Relaxed structures from a DFT study of interstitial Pd in CeO2 (Fm-3m)

They can include metastable forms and reference structures, such as a clean host or a free molecule. Learned potentials proposed many of the starting structures, and made any amorphous part.

A periodic cell (Ce39O78Pd), relaxed in r2SCAN with forces of up to 0.16 eV/Å left:
118
Lattice="-8.1565 5.4377 8.1565 -8.1565 -8.1565 5.4377 8.1565 5.4377 8.1565" pbc="T T T"
O -1.364 -1.362 1.355
Ce -2.709 -0.018 2.718
O -4.089 -4.081 4.072
O -4.085 -1.373 4.076
O -1.367 -1.369 4.07
O -4.083 1.323 4.074
O -1.363 1.357 4.071
O 1.359 1.36 4.072
Ce -5.445 -5.428 5.44
Ce -2.738 -2.728 5.42
Ce -5.445 -0.017 5.449
Ce -0.007 0.002 5.435
Ce -2.723 2.722 5.432
Ce 2.712 2.728 5.42
O -6.801 -6.796 6.799
O -6.795 -4.081 6.793
O -4.097 -4.082 6.793
O -6.796 -1.363 6.792
O -4.095 -1.363 6.791
O -1.402 -1.362 6.796
O -6.797 1.357 6.79
O -4.089 1.358 6.791
O -1.367 1.363 6.795
O 1.358 1.394 6.796
O -6.801 4.083 6.817
O -4.083 4.084 6.814
O -1.362 4.084 6.794
O 1.354 4.088 6.792
O 4.069 4.088 6.793
Ce -8.151 0.009 8.145
Ce -2.741 0.015 8.144
Ce -0.013 2.726 8.147
Ce 2.712 5.425 8.148
Ce -8.152 -5.448 8.157
Ce -5.446 -2.723 8.153
Ce -5.444 2.718 8.156
Ce -2.716 5.44 8.159
O -9.495 -4.073 9.511
O -6.799 -4.077 9.513
O -4.094 -4.077 9.513
O -9.498 -1.359 9.509
O -6.797 -1.359 9.509
O -4.095 -1.358 9.511
O -1.398 -1.357 9.511
O -9.52 1.361 9.504
O -6.803 1.358 9.496
O -4.085 1.358 9.498
O -1.367 1.362 9.504
O 1.357 1.378 9.507
O -6.806 4.078 9.507
O -4.08 4.079 9.506
O -1.364 4.075 9.51
O 1.35 4.07 9.511
O 4.076 4.073 9.511
Ce -8.151 -2.713 10.881
Ce -2.744 -2.712 10.888
Ce -10.881 -0.004 10.868
Ce -5.445 -0.016 10.855
Ce -0.002 -0.003 10.871
Ce -8.175 2.713 10.856
Ce -2.709 2.714 10.853
Ce 2.713 2.725 10.873
Ce -5.444 5.446 10.854
Ce -0.019 5.422 10.875
O -9.522 -1.364 12.23
O -6.799 -1.359 12.23
O -4.091 -1.36 12.231
O -1.367 -1.363 12.233
O -9.526 1.359 12.226
O -6.797 1.364 12.186
O -4.084 1.363 12.193
O -1.361 1.36 12.225
O 1.359 1.356 12.229
O -6.8 4.076 12.196
O -4.082 4.076 12.196
O -1.363 4.07 12.225
O 1.356 4.065 12.23
O -4.09 6.797 12.228
O -1.367 6.795 12.227
O 1.357 6.76 12.23
O -12.242 -1.362 12.252
Ce -5.435 2.729 13.426
Ce -0.013 -2.716 13.596
Ce -8.167 -0.003 13.589
Ce -2.72 0.001 13.591
Ce 0.005 2.711 13.579
Ce -2.722 5.439 13.592
Ce -0.005 8.157 13.591
O -6.861 1.301 14.9
O -4.029 1.327 14.916
O -6.839 4.133 14.915
O -4.042 4.125 14.921
O -1.334 4.076 14.949
O -12.244 -1.36 14.953
O -9.526 -1.364 14.956
O -6.799 -1.401 14.958
O -4.084 -1.392 14.957
O -1.361 -1.364 14.956
O -9.564 1.363 14.958
O -1.332 1.36 14.953
O -4.085 6.829 14.951
O -1.363 6.8 14.953
O -1.369 9.523 14.953
Pd -5.538 2.622 16.166
Ce -5.436 -0.152 16.322
Ce -10.897 -0.014 16.314
Ce -8.315 2.726 16.321
Ce -2.62 2.723 16.312
Ce -5.438 5.539 16.313
Ce -2.716 8.166 16.305
O -6.837 1.322 17.714
O -4.051 1.33 17.704
O -9.557 1.365 17.672
O -6.829 4.106 17.704
O -4.059 4.098 17.691
O -4.084 6.814 17.664
Ce -5.44 2.719 19.117
O -6.799 4.074 20.411

A periodic cell (Ce20O40Pd, charge +6), relaxed in HSE06:
61
Lattice="-2.7188 5.4377 8.1565 8.1565 5.4377 2.7188 -8.1565 5.4377 -2.7188" pbc="T T T"
O -6.848 6.931 -1.348
Ce -0.398 5.4 -0.063
Ce -5.441 5.486 -0.017
Ce -2.726 2.758 0.145
Ce -2.714 8.11 0.056
O -1.348 6.846 1.345
O 1.269 9.555 1.31
O -4.117 4.062 1.356
O -1.437 4.055 1.399
O 1.192 4.781 1.407
O -6.78 6.775 1.426
O -4.064 6.765 1.361
O 2.928 6.923 1.433
O -4.092 9.42 1.396
O -1.419 9.551 1.43
Ce -2.775 5.413 2.728
Ce -5.422 8.115 2.711
Ce -0.088 2.667 2.815
Ce 8.042 5.504 2.754
Ce -0.143 8.256 2.771
Ce -2.739 10.878 2.809
Ce 2.699 5.318 3.101
O -1.499 6.792 4.048
O 1.248 6.794 3.975
O -6.796 9.492 3.979
O 1.312 9.52 3.982
O -9.631 9.632 3.998
O 1.311 4.006 4.083
O -1.388 4.052 4.059
O -4.224 6.771 4.082
O -4.103 9.489 4.074
O -4.089 12.239 4.102
O 4.041 6.753 4.163
O 6.748 6.819 4.179
O -1.386 9.469 4.154
O -1.36 12.22 4.228
Ce -0.126 5.495 5.331
Ce 0.089 10.774 5.297
Ce -2.86 8.07 5.418
Ce 2.699 8.143 5.41
Ce -5.456 10.888 5.372
Ce -2.807 13.613 5.421
O 1.302 6.699 6.747
O -1.417 6.89 6.743
O 1.474 9.384 6.671
O -4.168 12.216 6.75
O -4.104 6.735 6.823
O -4.14 9.437 6.786
O 4.127 9.496 6.827
O -6.862 9.673 6.757
O -6.813 12.362 6.787
O -1.16 9.732 7.003
O 1.02 11.986 7.027
O -1.518 12.318 7.418
Ce -0.049 14.055 8.022
Ce 0.038 7.971 8.058
Ce 2.79 10.762 8.114
Pd -0.303 11.013 8.254
O 0.971 9.77 9.256
O 3.92 9.459 9.546
O 1.605 12.307 9.574

A periodic cell (Ce20O40Pd, charge +5, net moment 1 μB), relaxed in HSE06:
61
Lattice="-2.7188 5.4377 8.1565 8.1565 5.4377 2.7188 -8.1565 5.4377 -2.7188" pbc="T T T"
O -6.766 6.8 -1.418
O -4.035 6.816 -1.336
Ce -5.357 5.383 -0.056
Ce -2.726 2.708 -0.014
Ce -0.047 5.414 0.046
Ce -2.717 8.171 0.006
O -4.075 4.077 1.305
O -6.69 6.656 1.26
O 1.321 6.795 1.315
O -1.355 4.081 1.396
O 1.366 4.094 1.377
O 4.049 4.117 1.383
O -4.016 6.787 1.384
O -1.366 6.773 1.354
O -4.077 9.543 1.37
O -1.38 9.497 1.353
O -6.887 9.16 1.455
O 1.371 9.507 1.472
Ce 0.04 2.677 2.475
Ce 8.128 5.446 2.726
Ce -2.74 5.459 2.682
Ce 2.746 5.475 2.667
Pd -8.121 8.111 2.676
Ce -5.208 8.138 2.72
Ce -0.045 8.112 2.709
Ce -2.739 10.848 2.671
O -7.101 9.352 3.914
O 4.07 6.791 4.037
O 1.349 6.675 4.062
O -4.114 6.802 4.11
O -1.411 6.755 4.064
O 6.76 6.784 4.102
O 1.347 9.375 4.13
O -4.149 9.545 4.096
O -1.412 9.5 4.063
O -3.981 12.249 4.068
O -9.683 9.698 4.229
O -1.021 12.321 4.177
O -1.19 3.921 4.358
Ce 2.761 8.118 5.404
Ce 0.022 10.592 5.416
Ce -0.067 5.65 5.505
Ce -2.764 8.177 5.48
Ce -5.369 10.943 5.481
Ce -2.901 13.681 5.476
O 1.243 12.323 6.474
O -1.22 12.55 6.635
O -6.798 9.572 6.747
O -4.104 6.808 6.808
O 1.42 6.759 6.826
O -1.334 6.956 6.764
O -4.091 9.531 6.831
O 1.403 9.502 6.834
O 4.128 9.547 6.758
O -1.372 9.625 6.824
O -4.043 12.234 6.801
Ce 0.047 8.182 8.189
Ce 2.718 10.872 8.184
Ce -0.099 13.671 8.332
O 3.961 9.53 9.472
O 1.325 12.259 9.453

A periodic cell (Ce20O40Pd, charge +4), relaxed in HSE06:
61
Lattice="-2.7188 5.4377 8.1565 8.1565 5.4377 2.7188 -8.1565 5.4377 -2.7188" pbc="T T T"
O -6.779 6.812 -1.473
Ce -2.718 2.718 -0.003
Ce -5.398 5.425 -0.011
Ce -0.025 5.405 0.043
Ce -2.719 8.156 -0.002
O -6.617 6.573 1.2
O -4.051 4.054 1.339
O -1.334 6.749 1.348
O 1.339 6.787 1.326
O -1.405 9.476 1.347
O -1.329 4.057 1.4
O 1.38 4.086 1.387
O 4.053 4.125 1.365
O -3.954 6.784 1.397
O -4.104 9.525 1.352
O -6.911 9.16 1.477
O 1.342 9.499 1.467
Ce 0.086 2.623 2.514
Ce -2.72 5.431 2.684
Ce 2.744 5.467 2.669
Ce 8.116 5.451 2.725
Ce -5.243 8.079 2.673
Ce -0.044 8.108 2.699
Pd -8.157 8.156 2.716
Ce -2.765 10.822 2.667
O -7.115 9.391 3.935
O 4.069 6.779 4.042
O -1.41 9.528 4.049
O 1.348 6.656 4.06
O -4.129 6.781 4.102
O -1.418 6.775 4.05
O 6.76 6.763 4.132
O 1.338 9.325 4.135
O -4.162 9.519 4.083
O -3.994 12.231 4.067
O -9.695 9.739 4.233
O -1.041 12.357 4.216
O -1.215 3.95 4.37
Ce 2.764 8.117 5.407
Ce 0.072 10.646 5.366
Ce -0.072 5.665 5.503
Ce -2.764 8.194 5.462
Ce -5.391 10.926 5.484
Ce -2.913 13.669 5.477
O 1.215 12.361 6.499
O -1.337 6.987 6.734
O -6.761 9.549 6.738
O -1.245 12.588 6.674
O -4.106 6.819 6.811
O 1.41 6.782 6.821
O -4.069 9.533 6.827
O 1.419 9.536 6.82
O 4.129 9.531 6.767
O -1.347 9.655 6.809
O -4.052 12.224 6.799
O -6.751 12.273 6.804
Ce 0.043 8.204 8.171
Ce 2.72 10.881 8.186
Ce -0.085 13.688 8.354
O 3.955 9.527 9.472
O 1.329 12.254 9.47

A periodic cell (Ce20O40Pd, charge +3, net moment 1 μB), relaxed in HSE06 with forces of up to 0.11 eV/Å left:
61
Lattice="-2.7188 5.4377 8.1565 8.1565 5.4377 2.7188 -8.1565 5.4377 -2.7188" pbc="T T T"
O -6.791 6.807 -1.438
Ce -2.719 2.718 -0.003
Ce -5.407 5.423 0.007
Ce -0.023 5.426 0.022
Ce -2.718 8.156 -0.003
O -4.053 4.044 1.347
O -1.326 4.058 1.343
O -6.625 6.594 1.274
O -1.329 6.758 1.35
O 1.341 6.782 1.331
O -1.397 9.488 1.345
O 1.378 4.092 1.382
O 4.048 4.116 1.364
O -3.971 6.779 1.386
O 4.046 6.815 1.37
O -4.111 9.504 1.359
O 1.354 9.504 1.433
O -6.944 9.223 1.465
Ce 0.049 2.667 2.526
Ce -2.691 5.419 2.715
Ce 2.742 5.449 2.691
Ce -5.265 8.047 2.703
Ce -0.033 8.132 2.693
Pd -8.156 8.156 2.716
Ce -2.761 10.831 2.675
O -7.065 9.347 3.958
O 1.353 6.672 4.059
O -4.046 6.783 4.096
O 4.074 6.761 4.066
O 6.762 6.767 4.114
O -1.375 6.861 4.064
O 1.349 9.354 4.114
O -4.154 9.516 4.079
O -1.398 9.578 4.055
O -4.002 12.233 4.072
O -1.385 4.125 4.172
O -9.688 9.717 4.157
O -1.092 12.402 4.192
Ce 2.751 8.103 5.41
Ce 0.087 10.682 5.401
Ce -2.891 13.702 5.448
Ce -0.087 5.629 5.468
Ce -2.751 8.208 5.46
Ce -5.396 10.918 5.476
O 1.385 12.186 6.697
O -1.212 12.527 6.686
O 1.398 6.734 6.815
O -4.104 6.829 6.804
O -1.349 6.957 6.756
O -6.761 9.544 6.756
O 1.375 9.451 6.805
O 4.047 9.528 6.773
O -4.073 9.55 6.803
O -1.353 9.64 6.811
O -4.045 12.245 6.791
O -6.759 12.261 6.806
Ce 0.034 8.179 8.176
Ce 2.692 10.893 8.154
Ce -0.049 13.645 8.344
O 3.971 9.533 9.484
Ce 5.408 10.888 10.862

A periodic cell (Ce20O40Pd, charge +2), relaxed in HSE06:
61
Lattice="-2.7188 5.4377 8.1565 8.1565 5.4377 2.7188 -8.1565 5.4377 -2.7188" pbc="T T T"
O -6.785 6.809 -1.407
Ce -2.702 2.718 -0.001
Ce -5.399 5.419 0.015
Ce 0.005 5.448 0.001
Ce -2.703 8.155 0.002
O -4.05 4.038 1.343
O -1.301 4.063 1.284
O -6.611 6.587 1.333
O -1.31 6.782 1.339
O 1.36 6.78 1.341
O 1.392 4.095 1.379
O 4.064 4.091 1.381
O -3.982 6.791 1.363
O 4.053 6.809 1.435
O -4.107 9.497 1.379
O -1.379 9.503 1.357
O 1.381 9.503 1.407
Ce 0.028 2.71 2.535
Ce -2.683 5.437 2.707
Ce 2.748 5.425 2.719
Ce -5.274 8.03 2.737
Pd -8.14 8.156 2.719
Ce -0.009 8.155 2.699
Ce -2.741 10.842 2.688
O -1.488 4.266 4.031
O -7 9.278 3.981
O 1.375 6.676 4.058
O -3.979 6.807 4.086
O 4.088 6.753 4.094
O 6.774 6.779 4.112
O -1.318 6.936 4.083
O 1.367 9.369 4.105
O -4.132 9.518 4.08
O -1.372 9.631 4.071
O -9.671 9.724 4.105
O -3.993 12.23 4.076
O 1.178 3.83 4.174
O -1.123 12.471 4.176
Ce -0.089 5.6 5.436
Ce 2.75 8.093 5.42
Ce 0.123 10.71 5.439
Ce -2.85 13.718 5.419
Ce -2.718 8.22 5.456
Ce -5.383 10.906 5.468
O -1.145 12.481 6.703
O 1.404 6.681 6.806
O -4.073 6.836 6.813
O -1.334 6.942 6.771
O 1.351 9.376 6.794
O -6.742 9.533 6.766
O 4.012 9.504 6.79
O -4.055 9.56 6.782
O -1.342 9.635 6.818
O 1.521 12.045 6.843
O -6.745 12.246 6.8
O -4.017 12.253 6.779
Ce -2.726 5.456 8.145
Ce 0.041 8.158 8.178
Ce 2.717 10.875 8.168
Ce 0.006 13.601 8.34
O 4.014 9.52 9.514

A periodic cell (Ce20O40Pd, charge +1, net moment 1 μB), relaxed in HSE06:
61
Lattice="-2.7188 5.4377 8.1565 8.1565 5.4377 2.7188 -8.1565 5.4377 -2.7188" pbc="T T T"
O -6.792 6.81 -1.398
Ce -2.703 2.719 0.001
Ce -5.412 5.431 0.021
Ce -2.701 8.156 0
O -1.31 4.069 1.296
O 1.381 4.087 1.341
O -6.651 6.654 1.322
O -1.313 6.795 1.338
O -4.051 4.056 1.363
O 4.064 4.079 1.382
O -3.997 6.801 1.363
O 1.371 6.786 1.378
O 4.063 6.804 1.423
O -4.063 9.504 1.38
O -1.349 9.517 1.36
O 1.387 9.502 1.399
Ce 0.024 2.723 2.566
Ce -2.678 5.431 2.713
Ce 2.727 5.406 2.746
Ce -5.282 8.092 2.73
Pd -8.14 8.156 2.719
Ce 0.003 8.156 2.704
Ce -2.69 10.889 2.719
O -1.446 4.213 4.018
O 1.306 3.967 4.085
O 1.379 6.738 4.083
O -4.001 6.808 4.074
O 4.098 6.77 4.104
O 6.796 6.797 4.074
O -1.318 6.887 4.078
O -6.874 9.401 4.062
O 1.37 9.424 4.104
O -4.082 9.519 4.074
O -1.349 9.575 4.074
O -9.628 9.657 4.115
O -4.042 12.23 4.084
O -1.249 12.348 4.095
Ce -0.043 5.578 5.437
Ce 2.75 8.12 5.426
Ce -2.716 8.191 5.45
Ce 0.076 10.734 5.44
Ce -5.434 10.861 5.438
Ce -2.842 13.657 5.428
O 1.383 6.737 6.802
O -4.073 6.818 6.795
O -1.337 6.888 6.772
O 1.351 9.425 6.797
O -6.762 9.514 6.802
O -4.064 9.541 6.772
O 4.034 9.504 6.802
O -1.346 9.573 6.794
O -6.775 12.232 6.798
O -4.06 12.244 6.777
O -1.273 12.344 6.791
O 1.479 12.098 6.859
Ce -2.712 5.44 8.135
Ce -2.694 10.907 8.131
Ce 0.031 8.155 8.17
Ce 2.711 10.88 8.164
Ce 0.008 13.589 8.311
O 4.029 9.511 9.512

A periodic cell (Ce20O40Pd), relaxed in HSE06 with forces of up to 0.13 eV/Å left:
61
Lattice="-2.7188 5.4377 8.1565 8.1565 5.4377 2.7188 -8.1565 5.4377 -2.7188" pbc="T T T"
O -6.806 6.803 -1.393
O -4.097 6.795 -1.354
O -4.087 4.063 -1.33
Ce -2.719 2.717 -0.004
Ce -5.44 5.447 0.024
Ce -2.72 8.154 0
O -1.348 4.062 1.32
O 1.35 4.066 1.32
O -6.734 6.747 1.309
O -1.339 6.796 1.348
O -1.336 9.513 1.349
O -4.07 4.075 1.375
O 4.057 4.075 1.366
O -4.044 6.807 1.367
O 1.37 6.802 1.39
O 4.07 6.807 1.388
O -4.037 9.499 1.37
O 1.374 9.504 1.393
Ce 0.01 2.715 2.59
Ce -2.693 5.425 2.718
Ce 2.72 5.423 2.742
Ce -5.322 8.15 2.723
Pd -8.183 8.214 2.688
Ce -0.005 8.158 2.712
Ce -2.693 10.884 2.721
O -1.417 4.132 4.009
O 1.434 4.126 4.014
O 6.808 6.808 4.043
O -1.408 12.182 4.022
O -4.048 6.803 4.066
O -1.339 6.819 4.079
O 1.357 6.816 4.099
O 4.087 6.796 4.095
O -4.049 9.506 4.068
O -1.339 9.499 4.077
O 1.357 9.499 4.1
O -9.585 9.563 4.14
O -6.746 9.554 4.134
O -4.108 12.241 4.085
Ce 0.001 5.562 5.435
Ce -2.724 8.159 5.44
Ce 2.724 8.156 5.428
Ce 0.002 10.775 5.437
Ce -5.463 10.857 5.434
Ce -2.845 13.589 5.432
O -4.085 6.795 6.776
O -1.354 6.817 6.773
O 1.341 6.811 6.794
O -4.085 9.513 6.774
O -1.356 9.499 6.771
O 1.339 9.496 6.794
O 4.044 9.504 6.805
O -4.111 12.244 6.784
O -1.414 12.185 6.851
O 1.408 12.182 6.851
Ce -2.714 10.885 8.129
Ce 0.008 8.158 8.159
Ce 2.693 10.887 8.15
Ce -0.007 13.588 8.269
O 4.038 9.499 9.502
Ce 5.44 10.858 10.849

A periodic cell (Ce20O40Pd, charge -1, net moment 1 μB), relaxed in HSE06 with forces of up to 0.16 eV/Å left:
61
Lattice="-2.7188 5.4377 8.1565 8.1565 5.4377 2.7188 -8.1565 5.4377 -2.7188" pbc="T T T"
O -6.75 6.75 -1.439
O -4.065 6.794 -1.356
O -4.086 4.065 -1.315
Ce -2.71 2.716 -0.006
Ce -5.437 5.449 0.022
Ce -2.707 8.154 -0.006
O -1.395 4.114 1.269
O 1.407 4.121 1.275
O -1.335 6.804 1.346
O -1.331 9.505 1.345
O -4.087 4.072 1.377
O 4.09 4.075 1.365
O -6.705 6.705 1.364
O -4.033 6.809 1.356
O 1.374 6.812 1.403
O 4.073 6.802 1.398
O -4.023 9.497 1.359
O 1.375 9.496 1.405
Ce 0.001 2.714 2.615
Ce -2.703 5.425 2.71
Ce 2.724 5.419 2.74
Pd -8.179 8.236 2.734
Ce -5.324 8.15 2.717
Ce -0.009 8.159 2.71
Ce -2.701 10.882 2.714
O 6.759 6.755 3.999
O -1.48 4.168 4.05
O 1.47 4.164 4.069
O -4.05 6.803 4.052
O -1.343 6.826 4.068
O 1.349 6.824 4.097
O 4.069 6.799 4.094
O -4.045 9.504 4.052
O -1.342 9.492 4.064
O 1.351 9.489 4.099
O -1.463 12.142 4.072
O -4.137 12.234 4.08
O -9.56 9.558 4.158
O -6.731 9.553 4.159
Ce -0.007 5.566 5.432
Ce -2.727 8.158 5.433
Ce 2.72 8.158 5.429
Ce -0.007 10.778 5.436
Ce -5.458 10.852 5.434
Ce -2.842 13.586 5.411
O -4.083 6.795 6.757
O -1.366 6.819 6.757
O 1.329 6.811 6.794
O -4.085 9.511 6.752
O -1.369 9.493 6.755
O 1.327 9.501 6.796
O 4.011 9.507 6.8
O -4.099 12.237 6.782
O -1.391 12.181 6.869
O 1.413 12.188 6.868
Ce -2.712 5.421 8.129
Ce -2.709 10.884 8.129
Ce 2.698 10.889 8.15
Ce 0.005 8.157 8.168
Ce -0.002 13.586 8.281
O 4.053 9.506 9.499

A periodic cell (Ce20O40Pd, charge -2), relaxed in HSE06 with forces of up to 0.13 eV/Å left:
61
Lattice="-2.7188 5.4377 8.1565 8.1565 5.4377 2.7188 -8.1565 5.4377 -2.7188" pbc="T T T"
O -6.801 6.8 -1.406
O -4.098 6.804 -1.36
O -4.073 4.068 -1.317
Ce -2.718 2.717 -0.003
Ce -5.435 5.443 0.012
Ce -2.72 8.154 -0.001
O -1.362 4.068 1.31
O 1.355 4.07 1.311
O -6.716 6.723 1.283
O -4.075 4.068 1.377
O 4.058 4.067 1.36
O -4.035 6.803 1.353
O -1.34 6.805 1.354
O 1.365 6.801 1.402
O 4.083 6.803 1.399
O -4.031 9.505 1.353
O -1.338 9.506 1.354
O 1.366 9.509 1.403
Ce 0.006 2.715 2.616
Ce -2.703 5.429 2.713
Ce 2.722 5.427 2.732
Pd -8.177 8.191 2.704
Ce -5.345 8.153 2.72
Ce 0.002 8.157 2.709
Ce -2.704 10.88 2.715
O -1.44 4.15 3.99
O 1.445 4.146 3.997
O 6.793 6.802 4.031
O -1.434 12.159 3.996
O -4.034 6.8 4.071
O -1.338 6.827 4.071
O 1.365 6.826 4.097
O 4.081 6.805 4.095
O -4.034 9.508 4.072
O -1.337 9.487 4.07
O 1.365 9.487 4.098
O -4.122 12.238 4.08
O -9.599 9.586 4.157
O -6.719 9.583 4.158
Ce 0.002 5.531 5.436
Ce -2.724 8.158 5.433
Ce 2.726 8.157 5.436
Ce 0 10.797 5.436
Ce -5.452 10.865 5.437
Ce -2.821 13.59 5.432
O -4.08 6.804 6.774
O -1.363 6.827 6.773
O 1.339 6.826 6.799
O -4.08 9.505 6.774
O -1.364 9.488 6.773
O 1.338 9.488 6.8
O 4.032 9.509 6.8
O -4.122 12.241 6.799
O -1.436 12.162 6.872
O 1.437 12.164 6.873
Ce -2.719 10.882 8.138
Ce 0 8.157 8.16
Ce 2.704 10.881 8.155
Ce -0.004 13.59 8.248
O 4.032 9.506 9.517
Ce 5.436 10.865 10.858

A periodic cell (Ce20O40Pd, charge -2), relaxed in HSE06 with forces of up to 0.13 eV/Å left:
61
Lattice="-2.7188 5.4377 8.1565 8.1565 5.4377 2.7188 -8.1565 5.4377 -2.7188" pbc="T T T"
O -6.815 6.802 -1.407
O -4.083 4.061 -1.313
Ce -2.715 2.718 -0.002
Ce -5.434 5.447 0.016
Ce -2.72 8.155 -0.003
O -1.353 4.063 1.309
O 1.342 4.069 1.309
O -6.764 6.704 1.271
O -3.988 6.755 1.307
O -3.985 9.556 1.307
O -4.066 4.064 1.365
O -1.311 6.8 1.376
O 1.378 6.804 1.403
O 4.074 6.81 1.402
O -1.31 9.51 1.376
O 1.378 9.506 1.404
Ce 0.006 2.716 2.602
Ce -2.693 5.426 2.716
Ce 2.723 5.424 2.735
Pd -8.159 8.185 2.716
Ce -5.325 8.155 2.723
Ce 0.002 8.156 2.721
Ce -2.694 10.883 2.719
O -1.381 4.157 3.967
O 1.397 4.167 3.984
O 6.802 6.807 4.031
O -4.167 12.199 4.038
O -1.376 12.153 3.974
O -3.989 6.761 4.112
O -1.317 6.825 4.088
O 1.37 6.821 4.098
O 4.09 6.809 4.082
O -3.987 9.548 4.112
O -1.315 9.488 4.086
O 1.371 9.491 4.099
O -9.554 9.602 4.167
O -6.777 9.594 4.184
Ce 0.001 5.549 5.435
Ce -2.728 8.157 5.442
Ce 2.728 8.156 5.43
Ce -0.001 10.774 5.435
Ce -5.462 10.864 5.432
Ce -2.833 13.591 5.424
O -4.09 6.807 6.787
O -1.368 6.821 6.77
O 1.315 6.825 6.782
O -4.09 9.503 6.785
O -1.37 9.491 6.77
O 1.315 9.488 6.782
O 3.988 9.549 6.758
O -6.844 12.237 6.774
O -4.168 12.193 6.844
O -1.394 12.145 6.881
O 1.374 12.154 6.897
Ce -2.721 10.883 8.134
Ce -0.003 8.156 8.151
Ce 2.693 10.883 8.15
Ce -0.007 13.591 8.268
O 1.312 9.51 9.494
O 3.987 9.555 9.561
Ce 5.435 10.864 10.853

A periodic cell (Ce20O40Pd, charge +2, net moment 2 μB), relaxed in HSE06 with forces of up to 0.11 eV/Å left:
61
Lattice="-2.7188 5.4377 8.1565 8.1565 5.4377 2.7188 -8.1565 5.4377 -2.7188" pbc="T T T"
O -6.798 6.811 -1.437
Ce -2.719 2.718 -0.003
Ce -5.417 5.433 0.01
Ce -2.718 8.156 -0.003
O -6.66 6.652 1.248
O 1.363 4.087 1.34
O -1.327 6.775 1.341
O -4.055 4.062 1.365
O -1.336 4.072 1.361
O 4.046 4.099 1.372
O -3.981 6.792 1.385
O 1.356 6.787 1.373
O 4.055 6.801 1.352
O -4.053 9.523 1.366
O -1.368 9.506 1.353
O 1.361 9.5 1.432
Ce 0.049 2.677 2.55
Ce -2.691 5.416 2.717
Ce 2.718 5.414 2.725
Ce -5.267 8.114 2.69
Ce -0.024 8.132 2.7
Pd -8.157 8.156 2.716
Ce -2.702 10.884 2.711
O -6.938 9.485 4.043
O 1.343 3.914 4.101
O 1.358 6.726 4.083
O -4.075 6.788 4.087
O -1.376 6.802 4.057
O 4.078 6.779 4.07
O 6.777 6.796 4.076
O 1.35 9.403 4.117
O -4.104 9.518 4.073
O -1.38 9.509 4.06
O -4.052 12.231 4.078
O -1.218 12.264 4.107
O -1.324 4.044 4.195
O -9.652 9.66 4.184
Ce 2.751 8.133 5.417
Ce 0.041 10.706 5.397
Ce -5.455 10.866 5.44
Ce -0.041 5.605 5.472
Ce -2.751 8.178 5.453
Ce -2.889 13.636 5.461
O 1.325 12.267 6.674
O -4.101 6.812 6.786
O 1.38 6.802 6.81
O -1.35 6.909 6.753
O -6.777 9.515 6.792
O -4.078 9.532 6.799
O 1.375 9.509 6.812
O 4.075 9.524 6.783
O -1.358 9.585 6.787
O -6.788 12.244 6.798
O -4.103 12.226 6.785
O -1.342 12.397 6.768
Ce -2.719 10.898 8.144
Ce 0.024 8.179 8.17
Ce 2.691 10.895 8.153
Ce -0.048 13.634 8.319
O 3.981 9.52 9.484
Ce 5.418 10.877 10.859

A periodic cell (Ce20O40Pd, charge +3, net moment 3 μB), relaxed in HSE06:
61
Lattice="-2.7188 5.4377 8.1565 8.1565 5.4377 2.7188 -8.1565 5.4377 -2.7188" pbc="T T T"
O -6.788 6.789 -1.368
O -4.093 4.086 -1.343
O -4.079 6.79 -1.349
Ce -2.719 2.718 -0.003
Ce -5.43 5.446 0.011
Ce -2.719 8.156 -0.003
O -1.344 4.085 1.338
O -1.358 6.79 1.343
O -1.358 9.521 1.343
O -4.065 4.084 1.357
O 1.369 4.084 1.351
O 4.077 4.084 1.37
O -6.836 6.845 1.41
O -4.059 6.79 1.372
O 1.35 6.79 1.362
O 4.063 6.789 1.375
O -4.059 9.523 1.371
O 1.35 9.522 1.362
Ce 0.016 2.717 2.542
Ce -2.705 5.428 2.707
Ce 2.727 5.428 2.729
Pd -8.156 8.156 2.716
Ce -5.265 8.156 2.732
Ce -0.027 8.156 2.689
Ce -2.705 10.883 2.707
O -9.477 9.467 4.022
O -6.852 9.465 4.036
O -1.305 4.028 4.115
O 1.32 4.026 4.129
O -4.073 6.79 4.085
O -1.365 6.803 4.067
O 1.368 6.802 4.069
O 4.091 6.79 4.076
O 6.812 6.788 4.056
O -4.074 9.522 4.084
O -1.365 9.51 4.067
O 1.367 9.508 4.071
O -4.082 12.227 4.066
O -1.305 12.284 4.114
Ce 0 5.619 5.434
Ce 2.746 8.155 5.407
Ce 0 10.693 5.436
Ce -5.451 10.866 5.444
Ce -2.892 13.593 5.418
Ce -2.746 8.156 5.462
O -1.32 12.285 6.741
O -4.091 6.79 6.794
O -1.367 6.803 6.798
O 1.365 6.802 6.802
O -4.091 9.522 6.793
O -1.368 9.509 6.8
O 1.365 9.509 6.803
O 4.074 9.522 6.785
O -4.097 12.226 6.779
O 1.305 12.283 6.755
Ce -2.727 10.883 8.14
Ce 0.028 8.155 8.18
Ce 2.706 10.883 8.163
Ce -0.016 13.594 8.328
O 4.059 9.522 9.497
Ce 5.43 10.866 10.858
